Simulation summary

DFT-r2SCAN run on BiYLa2Te2 (Imm2) finished: unit cell dimension a = 4.542 Å, cell length b = 6.467 Å, lattice parameter c = 13.68 Å, density ρ = 6.870 g/cm^3, average nearest-neighbour interatomic distance = 3.184 Å, minimum distance from Te to its nearest neighbors = 3.140 Å
DFT-HSE06 run on Ga2Ba3Ge2 (Immm) finished: formation energy = -0.62 eV atom⁻¹
HSE06+D3 run on C6H4Br2S (P21/c), at 1.5 GPa finished: longest C bond length in the first coordination shell = 1.435 Å, dilatation ΔV/V = -11.78 %
DFT-HSE06 run on TiHfCa3O7 (I4mm) finished: theoretical band-gap energy = 3.25 eV
DFT-r2SCAN run on W2Mo8AlNi (P-1) finished: density of electronic states g(E) within roughly 0.4 eV on either side of the Fermi level = 0.790 states/eV per atom
DFT-r2SCAN run on Zr2MnNi2 (Immm) finished: formation energy = -0.34 eV atom⁻¹
rSCAN run on ZnIrCrTi (F-43m), -3% uniaxial deformation along [001], cell otherwise fixed finished: magnetic moment per atom = 0.75 μB/atom
DFT (LDA) run on AlGa3Se3S (P3m1), (0001) in-plane biaxial strain of +1.5%, no out-of-plane cell relaxation finished: theoretical band-gap energy = 0.83 eV
DFT (LDA) run on AlRhU (P-62m) finished: magnetic moment per atom = 0.54 μB/atom; vs measured: saturation moment per atom 0.35 μB (single crystal, 2 K, SQUID magnetometry)
vdW-DF3-opt2 run on Al2In3N3As2 (Cm) finished: theoretical band-gap energy = 0.00 eV
DFT-HSE06 run on CdRbCl2Br (P4/mmm), +1% uniaxial strain parallel to [001] finished: average lateral strain = -0.223 %
rSCAN run on CrAs2 (Pa-3) finished: density of electronic states g(E) within roughly 0.4 eV on either side of the Fermi level = 0.772 states/eV per atom, electron spin polarization in an energy window around EF = 5.45 %, largest local magnetic moment (spin contribution) = 3.103 μ_B
r2SCAN+D3(BJ) run on CSe2 (P42/mnm), under 2 GPa finished: average electron effective mass = 0.71 m_e
DFT-HSE06 run on Ni10Mg2As3P (C2) finished: mean atomic volume = 12.9 Å3/atom
DFT-r2SCAN run on ZnHg2PbTe4 (R3m) finished: formation energy = -0.27 eV atom⁻¹
PET-OMat-S (machine-learned potential) run on UCo5Si3 (P4/mmm) finished: c44 = 112.4 GPa, isotropic Poisson ratio (VRH) = 0.282, polycrystalline P-wave velocity = 5.534 km/s, polycrystalline transverse sound velocity = 3.047 km/s, elastic Debye temperature θD = 431.8 K
DFT-r2SCAN run on Fe6B3N2 (R-3m), under 6 GPa (remark: doubtful) finished: mean atomic volume = 10.1 Å3/atom
RS-DDH run on C6H22Br4N2Sn (P-1), under 3 GPa finished: theoretical band-gap energy = 6.47 eV
SCAN run on GaAlS2Te (P43) (remark: doubtful: it includes the strain energy of another functional's geometry) finished: E − E(Pmm2 ordering) = -0.446 meV per atom
PBEsol+SOC run on AlCo2Mn (Fm-3m), (001) in-plane biaxial strain of +1.5%, no out-of-plane cell relaxation finished: density of electronic states g(E) within roughly 0.2 eV on either side of the Fermi level = 0.572 states/eV per atom, largest local magnetic moment (spin contribution) = 2.652 μ_B, max. abs. orbital moment on a single atom = 0.015 μ_B
DFT-PBEsol run on BiAg3Rb2CsSb (R3m) finished: unit cell dimension a = 6.380 Å, lattice parameter c = 23.03 Å, density ρ = 5.879 g/cm^3, average nearest-neighbour interatomic distance = 3.124 Å
DFT-PBEsol run on WGe2 (P6222) finished: density of electronic states g(E) within roughly 0.2 eV on either side of the Fermi level = 0.277 states/eV per atom
DFT-PBEsol run on CoMo15 (Pm-3m), +1.5% uniaxial deformation along [111], cell otherwise fixed finished: average nearest-neighbour interatomic distance = 2.699 Å, minimum distance from Co to its nearest neighbors = 2.702 Å, longest Co bond length in the first coordination shell = 2.738 Å
TASK run on W3S2Se2Te2 (P3m1), at 1.5 GPa finished: mh* (harmonic average over directions) = 0.918 m_e
DFT-r2SCAN run on W6Cu7 (R-3m), +3% uniaxial strain along [1-100] finished: unit cell dimension a = 4.888 Å, lattice parameter c = 25.76 Å, density ρ = 14.81 g/cm^3, average nearest-neighbour interatomic distance = 2.474 Å, minimum distance from W to its nearest neighbors = 2.427 Å, longest W bond length in the first coordination shell = 3.111 Å
r2SCAN+D3(BJ) run on VNO2F6 (Cmmm) (remark: doubtful) finished: mh* (harmonic average over directions) = 5.441 m_e
DFT (LDA) run on Sn2Ti2S7Se (P3m1) (remark: doubtful: it includes the strain energy of another functional's geometry) finished: formation energy = -0.91 eV atom⁻¹
DFT (LDA) run on CuPt6Cr (Fm-3m) (remark: doubtful: it includes the strain energy of another functional's geometry) finished: formation energy = -0.13 eV atom⁻¹
DFT-PBEsol run on CoPu2 (P-62m), (0001) in-plane biaxial strain of +3.6%, no out-of-plane cell relaxation (remark: doubtful) finished: density of electronic states g(E) within roughly 0.2 eV on either side of the Fermi level = 3.764 states/eV per atom, electron spin polarization in an energy window around EF = 75.57 %, largest local magnetic moment (spin contribution) = 4.928 μ_B, total energy per atom referenced to zero strain = 25.70 meV per atom, average in-plane stress (tensile positive) = 5.025 GPa
DFT-HSE06 run on PtIrGdCa (Amm2) finished: magnetic moment per atom = 1.75 μB/atom
DFT-PBEsol run on ZrPdCuIn (P-43m) finished: density of electronic states g(E) within roughly 0.4 eV on either side of the Fermi level = 0.405 states/eV per atom
r2SCAN+D3(BJ) run on Zr3HfSTe7 (P3m1), ε_biax = -0.8% in the (0001) plane finished: mean atomic volume = 29.4 Å3/atom